Computed values

(010)-oriented Ca6O5F surface (C2/m), 10.1 Å film | HSE06 | workfunction 3.04 eV
Ca-La-Rh compound Ca2LaRh (Cmcm), (110)-oriented surface, 11.2 Å film | HSE06 | workfunction 2.82 eV
scandium gold oxide ScAuO3 (Cmmm), neutral gold vacancy defect (site 2 of 2), 30-atom cell | vdW-DF2 (remark: doubtful: the run may have ended in a false, metastable or unconverged electronic or spin state) | total magnetization of the cell 0.000 Bohr magnetons | largest local spin magnetic moment μ_spin 0.000 Bohr magnetons
barium lanthanum ruthenium oxide Ba2LaRuO6 (P-1) | r2SCAN (remark: not the ground state; doubtful: differences from other cells or methods may come from unequal k-meshes, smearings or other settings) | largest local spin magnetic moment μ_spin 1.819 Bohr magnetons; vs measured: ordered moment 1.96 μB (powder, for Ru, neutron diffraction)
ruthenium cobalt lead oxide RuCoPbO6 (P312), neutral lead self-interstitial, 27-atom cell | PBEsol | N(E) within ~0.4 eV of E_F 0.507 states/eV per atom | spin polarization near the Fermi level 0.09 % | total magnetization of the cell 2.507 Bohr magnetons | largest local spin magnetic moment μ_spin 0.423 Bohr magnetons
lanthanum tantalum oxide LaTa4O12 (Im-3m) | r2SCAN | N(E) within ~0.4 eV of E_F 0.378 states/eV per atom
MoSi7C8 (I-4m2), Ge substituting for Si (site 1 of 2), 1 in 14 | r2SCAN+D3(BJ)-ATM | substitutional energy 1.31 eV
Y2IrPt3Al4 (P-4m2), Sn substituting for Al (site 1 of 3), 1 in 16 | r2SCAN | N(E) within ~0.4 eV of E_F 0.493 states/eV per atom
SnAsTe3 (R3m) | HSE06 (remark: doubtful: it includes the strain energy of another functional's geometry) | enthalpy of formation -0.06 eV per atom
Ta-Ni-Ga compound TaNiGa (P-62m), (10-10)-oriented surface, 5.4 Å film | r2SCAN+rVV10 | N(E) within ~0.2 eV of E_F 0.936 states/eV per atom
Zr-Pt-In compound ZrPtIn (F-43m), platinum-site cobalt, 1 in 8 | PBEsol (remark: doubtful: the average over energy may be far from the value at the Fermi level itself, and can even change the other way) | N(E) within ~0.4 eV of E_F 1.222 states/eV per atom
Na2LaSbTeS3 (Pm) | r2SCAN | enthalpy of formation -1.36 eV per atom
barium manganese germanide BaMn2Ge2 (I4/mmm), (100)-oriented surface, 6.0 Å film | HSEsol | N(E) within ~0.2 eV of E_F 0.304 states/eV per atom | spin polarization near the Fermi level 4.96 % | largest local spin magnetic moment μ_spin 3.573 Bohr magnetons
V-Co compound V4Co5 (I4/mmm), (110)-oriented surface, 10.7 Å film | r2SCAN | workfunction 4.67 eV
FeMgCs2C6N6 (Fm-3m), carbon-site gallium, 1 in 12 | PBEsol (remark: doubtful: the cell isn't fully relaxed) | total magnetization of the cell 1 Bohr magnetons | largest local spin magnetic moment μ_spin 0.522 Bohr magnetons
CrAl8 (I4/mmm), (001) surface, 7.8 Å film | r2SCAN | surface energy γ 1.22 J/m²
dysprosium copper silicide DyCu2Si2 (I4/mmm) | MS-PBEl | N(E) within ~0.2 eV of E_F 0.593 states/eV per atom | spin polarization near the Fermi level -56.89 % | largest local spin magnetic moment μ_spin 4.618 Bohr magnetons; vs measured: ordered moment 8.2 μB (for Dy, neutron powder diffraction)
AlGa3P3Sb (R3m), neutral antimony vacancy defect, 32-atom cell | r2SCAN (remark: doubtful: the moment doesn't fit the electron count, so bands are partly filled on this k-mesh) | total magnetization of the cell 1.221 Bohr magnetons | largest local spin magnetic moment μ_spin 0.133 Bohr magnetons
MgYNi4 (F-43m), neutral Mg vacancy, 24-atom cell | PBEsol | N(E) within ~0.4 eV of E_F 0.876 states/eV per atom
Cr-Au compound CrAu8 (I4/mmm), (100)-oriented surface, 8.6 Å film | HSE06 | calculated energy gap 0.00 eV
Pt-Sn compound Pt3Sn (P63/mmc), (0001)-oriented surface, 4.6 Å film | r2SCAN | average distance from each atom to its closest neighbor 2.780 angstrom | film thickness t from the outermost nuclear positions 2.588 angstrom | shortest interatomic distance 2.752 angstrom
Pt-Ni compound PtNi3 (I4/mmm), (100)-oriented surface, 3.6 Å film | HSE06 (remark: doubtful: the cells may be in different spin or electronic states, so their differences needn't come from the stated change) | N(E) within ~0.2 eV of E_F 0.241 states/eV per atom | spin polarization near the Fermi level -0.30 % | largest local spin magnetic moment μ_spin 1.283 Bohr magnetons
La-Ir-Ni compound La2Ir5Ni5 (Pmmm) | PBEsol | bulk modulus 208 GPa
magnesium palladium arsenide Mg2Pd3As2 (C2/m) | HSE06 | N(E) within ~0.2 eV of E_F 0.301 states/eV per atom